r²SCAN run on ZrMo2O8 (Pmn21), -1% uniaxial strain along [001] finished: volume = 18.1 Å³/atom; vs expt.: unstrained ZrMo2O8 (Pmn21): volume = 17.87 Å³/atom (diffraction)
HSE06 run on L10 NiFe, ε_[100] = -1.5%, uniaxial finished: calculated band gap = 0.00 eV
PET-OMat-S (machine-learned potential) run on rhombohedral ordered Cd₀.₂Zn₀.₈S₀.₂Se₀.₈ (#160) finished: bulk modulus = 54 GPa
PBEsol run on rhombohedral C1 Ca2 N2 O1 (#166) finished: lowest optical phonon at the zone centre (negative if imaginary) = 112.7 cm⁻¹, mean electronic relative permittivity = 3.637, long-wavelength refractive index (mean over directions) = 1.907, birefringence (extraordinary less ordinary index) = 0.317
r2SCAN+rVV10 run on tetragonal Cu1 Rh1 Ta1 Zn1 (#119) finished: density of states within about 0.2 eV of the Fermi level = 0.968 states/eV per atom, mean Fermi velocity = 1.741 10⁵ m/s
HSE12s run on tetragonal Ir2 Zn1 Zr1 (#123) finished: density of states within about 0.2 eV of the Fermi level = 0.157 states/eV per atom, mean Fermi velocity = 5.632 10⁵ m/s
PET-OMAD-S (machine-learned potential) run on monoclinic Au2 Cu3 Sn1 (#12) finished: shear modulus (Hill average) = 23.17 GPa, Young's modulus (Hill average) = 65.14 GPa, Poisson's ratio (Hill average) = 0.406, longitudinal speed of sound in a polycrystal = 3.381 km/s, transverse speed of sound in a polycrystal = 1.347 km/s, elastic Debye temperature = 183.2 K
r²SCAN run on monoclinic Hf2 In6 La1 Zn3 (#12) finished: mean distance from Hf to its 12 nearest neighbours = 3.090 Å, mean distance from La to its 12 nearest neighbours = 3.175 Å
PET-OMAD-S (machine-learned potential) run on RbMgAsCl6 (P312) (remark: without LO-TO splitting) finished: highest zone-center phonon frequency = 314 cm-1
LDA run on Y2CuGa (Fm-3m) finished: bulk modulus = 81 GPa
PET-OMat-S (machine-learned potential) run on tetragonal zinc cyanamide (ZnCN₂) (#122) finished: mean lattice thermal conductivity at 300 K = 5.288 W/(m K), lattice thermal conductivity across the c axis at 300 K = 5.300 W/(m K), lattice thermal conductivity along the c axis at 300 K = 5.263 W/(m K), mean lattice thermal conductivity at 300 K with a single isotope of each element = 5.357 W/(m K)
PET-OMAD-S (machine-learned potential) run on orthorhombic In4 N1 P2 Sb1 (#25) finished: bulk modulus = 65 GPa